Computed values

* In2MgSe4 [I-4, #82]: optPBE-vdW Voigt–Reuss–Hill shear modulus 14.87 GPa, VRH-averaged elastic modulus E 37.94 GPa, elastic stiffness c11 38.09 GPa, elastic stiffness c12 22.10 GPa, elastic stiffness c13 23.03 GPa
* Ni4Mn [I4/m, #87]: MEAM (force field) Voigt–Reuss–Hill shear modulus 75.39 GPa, VRH-averaged elastic modulus E 199.0 GPa, elastic stiffness c11 266.9 GPa, elastic stiffness c12 134.6 GPa, elastic stiffness c13 151.5 GPa, elastic stiffness c33 245.7 GPa [experimental value: Ni4Mn (alloy, Fm-3m): Young's modulus = 191 GPa (nanoindentation)]
* In2MgSiN4 [I-42m, #121]: SevenNet-0 (machine-learned potential) Voigt–Reuss–Hill shear modulus 65.40 GPa, VRH-averaged elastic modulus E 169.3 GPa, elastic stiffness c11 191.2 GPa, elastic stiffness c12 100.8 GPa, elastic stiffness c13 114.8 GPa, elastic stiffness c33 191.8 GPa
* ordered ZnS0.25Se0.25Te0.5 [P-4m2, #115]: PBEsol Voigt–Reuss–Hill shear modulus 26.79 GPa, VRH-averaged elastic modulus E 69.80 GPa, elastic stiffness c11 103.1 GPa, elastic stiffness c12 27.63 GPa, elastic stiffness c13 47.32 GPa
* Rb2NiPbO4 [P2/m]: CHGNet 0.3.0 (machine-learned potential) Voigt–Reuss–Hill shear modulus 34.08 GPa, VRH-averaged elastic modulus E 88.53 GPa, Poisson's ratio from the Hill-averaged bulk and shear moduli 0.299, polycrystalline longitudinal elastic wave velocity v_l 4.239 km s⁻¹, polycrystalline transverse sound velocity 2.271 km s⁻¹, elastic Debye temperature θ_D 301.4 K
* VBaO3 [P2_1/m, #11]: MACE-MPA-0 (machine-learned potential) Voigt–Reuss–Hill shear modulus 24.24 GPa, VRH-averaged elastic modulus E 63.51 GPa, Poisson's ratio from the Hill-averaged bulk and shear moduli 0.310, polycrystalline longitudinal elastic wave velocity v_l 4.511 km s⁻¹, polycrystalline transverse sound velocity 2.368 km s⁻¹, elastic Debye temperature θ_D 300.0 K
* ordered Cs0.25K0.25Na0.5ZnP [I4mm, #107]: PET-OMAD-S (machine-learned potential) Voigt–Reuss–Hill shear modulus 14.85 GPa, VRH-averaged elastic modulus E 37.35 GPa, elastic stiffness c11 66.36 GPa, elastic stiffness c12 25.38 GPa, elastic stiffness c13 10.86 GPa, elastic stiffness c33 29.01 GPa
* AsNO [I2_12_12_1, #24]: SevenNet-l3i5 (machine-learned potential) Voigt–Reuss–Hill shear modulus 25.42 GPa, VRH-averaged elastic modulus E 62.97 GPa, Poisson's ratio from the Hill-averaged bulk and shear moduli 0.239, polycrystalline longitudinal elastic wave velocity v_l 4.487 km s⁻¹, polycrystalline transverse sound velocity 2.628 km s⁻¹, elastic Debye temperature θ_D 345.9 K
* ordered PdGe1.5Si0.5 [Aem2, #39]: PET-OMat-S (machine-learned potential) Voigt–Reuss–Hill shear modulus 24.80 GPa, VRH-averaged elastic modulus E 69.11 GPa, Poisson's ratio from the Hill-averaged bulk and shear moduli 0.393, polycrystalline longitudinal elastic wave velocity v_l 4.397 km s⁻¹, polycrystalline transverse sound velocity 1.843 km s⁻¹, elastic Debye temperature θ_D 239.5 K
* SnPb2Se3 [P-3m1]: PBEsol Voigt–Reuss–Hill shear modulus 30.90 GPa, VRH-averaged elastic modulus E 77.86 GPa, elastic stiffness c11 93.23 GPa, elastic stiffness c12 26.52 GPa, elastic stiffness c13 42.04 GPa, elastic stiffness c33 78.30 GPa
* IrAgCo4 [P4/mmm, #123]: PET-OMat-S (machine-learned potential) Voigt–Reuss–Hill shear modulus 81.47 GPa, VRH-averaged elastic modulus E 208.6 GPa, elastic stiffness c11 307.8 GPa, elastic stiffness c12 74.80 GPa, elastic stiffness c13 119.3 GPa, elastic stiffness c33 194.7 GPa
* CaRb2Cl2I2 [I4/mmm, #139]: PET-MAD-S 1.6 (machine-learned potential) Voigt–Reuss–Hill shear modulus 8.64 GPa, VRH-averaged elastic modulus E 21.95 GPa, elastic stiffness c11 42.08 GPa, elastic stiffness c12 9.27 GPa, elastic stiffness c13 4.84 GPa, elastic stiffness c33 26.56 GPa
* Mn5CoZn4 [P4/mmm]: PET-OMat-S (machine-learned potential) (remark: doubtful: it relaxed to a cell whose proportions differ from the given one's by over 8%) Voigt–Reuss–Hill shear modulus 45.55 GPa, VRH-averaged elastic modulus E 117.9 GPa, elastic stiffness c11 145.0 GPa, elastic stiffness c12 56.63 GPa, elastic stiffness c13 89.42 GPa, elastic stiffness c33 100.8 GPa
* NiIr7Ge4 [C2/m, #12]: SevenNet-l3i5 (machine-learned potential) Voigt–Reuss–Hill shear modulus 55.64 GPa, VRH-averaged elastic modulus E 155.0 GPa, Poisson's ratio from the Hill-averaged bulk and shear moduli 0.393, polycrystalline longitudinal elastic wave velocity v_l 4.423 km s⁻¹, polycrystalline transverse sound velocity 1.855 km s⁻¹, elastic Debye temperature θ_D 256.1 K
* Pb3ZnSSe3 [Cm], on the lattice of Pb3CdSSe3: MACE-MPA-0 (machine-learned potential) Voigt–Reuss–Hill shear modulus 14.31 GPa, VRH-averaged elastic modulus E 35.48 GPa, Poisson's ratio from the Hill-averaged bulk and shear moduli 0.240, polycrystalline longitudinal elastic wave velocity v_l 2.416 km s⁻¹, polycrystalline transverse sound velocity 1.413 km s⁻¹, elastic Debye temperature θ_D 154.2 K
* Br [P2_1/c, #14]: SevenNet-l3i5+D3(BJ) (machine-learned potential) (remark: doubtful: it relaxed to a cell whose proportions differ from the given one's by over 8%) Voigt–Reuss–Hill shear modulus 6.30 GPa, VRH-averaged elastic modulus E 16.66 GPa, Poisson's ratio from the Hill-averaged bulk and shear moduli 0.322